Within DFT-LDA, intermetallic BaCuZnIn (R3m) is found to have an average DOS within approximately ±0.2 eV of the Fermi level of 0.695 states/eV per atom and a mean Fermi speed of 4.298 10⁵ m/s.

BGa$_{2}$P$_{3}$ (P3m1) was studied in r2SCAN meta-GGA, where its lowest zone-center optical phonon frequency (negative if imaginary) equals 80.46 cm^-1, its lattice thermal conductivity at 300 K, averaged over x, y and z equals 30.23 W m-1 K-1, its κ$_{L}$ (⊥ c, 300 K) equals 29.31 W m-1 K-1, its κ$_{L}$ along the c axis at 300 K equals 32.09 W m-1 K-1 and its isotropic average of the lattice thermal conductivity tensor at 300 K in the absence of isotopic disorder equals 31.81 W m-1 K-1.

ClLuMoO$_{4}$ (P-1) was studied in r2SCAN meta-GGA, where its lowest zone-center optical phonon frequency (negative if imaginary) equals 62.55 cm^-1.

Within PET-OMAD-S (machine-learned potential), intermetallic Cd$_{2}$Al (P-62m) (remark: without LO-TO splitting) is found to have a highest-frequency Γ mode without LO–TO splitting of 210 cm^-1.

intermetallic Ir$_{2}$PtNi (I-4m2) (+1.5% biaxial strain in the (001) plane, other dimensions held) was studied in WC, where its average DOS within approximately ±0.2 eV of the Fermi level equals 1.237 states/eV per atom and its mean Fermi speed equals 3.245 10⁵ m/s.

Within r2SCAN+rVV10, Sc2TiN3 (Immm) is found to have a formation energy of -2.2 eV/atom.

CNNb$_{2}$Zr$_{2}$ (P2/m) was studied in r2SCAN+D3(BJ), where its lowest zone-center optical phonon frequency (negative if imaginary) equals 141.4 cm^-1.

When unstrained FeGe (cubic B20, P213) is measured, the saturation moment per atom is 0.5 μB. hexagonal FeGe (P6/mmm) (-2.4% uniaxial strain along [1-100]) was studied in DFT (PBEsol), where its total magnetic moment per atom equals 0.6 μB per atom.

intermetallic Ir$_{2}$Ag$_{3}$ (R-3m) was studied in r2SCAN+rVV10, where its average DOS within approximately ±0.2 eV of the Fermi level equals 0.819 states/eV per atom.

Within r2SCAN meta-GGA, Cs$_{2}$F$_{4}$OSTe (Cm) is found to have a ρ$_{calc}$ of 4.207 g/cm³, a mean nearest-neighbour distance of 2.212 Å, a lattice parameter along the a axis of 11.62 Å, a b lattice parameter of 6.571 Å, a cell parameter along the c axis of 5.355 Å and a conventional unit-cell parameter β of 91.73 degrees.

barium bismuth oxide (BaBi$_{2}$O$_{4}$) (R-3m) was studied in rVV10, where its electron effective mass m* equals 2.98 m_e.

LaZn2GaGe (Imm2) was studied in v2-sregTM, where its calculated band gap E$_{g}$ equals 0.0 eV.